Simulation summary

- Li2TiCl6 (P-31m): vdW-DF-C09 volume 20 A^3/atom
- monoclinic Rh2Ni (C2/m, no. 12): SevenNet-0 (machine-learned potential) volume 13 A^3/atom
- orthorhombic BaPtO3 (barium platinate) (Cmcm, no. 63): PBEsol volume 13 A^3/atom
- tetragonal FeCo2Ni (I-4m2, no. 119): r2SCAN volume 11 A^3/atom
- Mo3TaS7Te (Pm): r2SCAN+D3(BJ) volume 19 A^3/atom
- SnPt2S2Se4 (P3m1), -0.75% uniaxial strain along [0001]: rev-vdW-DF2 volume 22 A^3/atom
- hexagonal Au5Cu (P-62m, no. 189): LDA volume 16 A^3/atom
- rhombohedral Sr2PtNiO6 (R-3, no. 148), biaxial ε∥ = -0.5%, (11-20) plane: r2SCAN volume 12 A^3/atom
- YAu2Al2 (I4/mmm): PET-MAD-S 1.6 (machine-learned potential) volume 20 A^3/atom
- B2 HfRu (Pm-3m, no. 221), ε_[111] = +3%, uniaxial: LAK volume 18 A^3/atom; vs experiment: unstrained HfRu (Pm-3m): volume = 16.77 Å³/atom (diffraction)
- Y3C (R-3m), at 1.5 GPa: MACE-MPA-0 (machine-learned potential) volume 25 A^3/atom
- ramsdellite titanium(IV) oxide, ε_[010] = +3%, uniaxial: PET-OMAD-S (machine-learned potential) volume 11 A^3/atom; vs experiment: unstrained TiO2 (Pnma): volume = 11.43 Å³/atom (diffraction)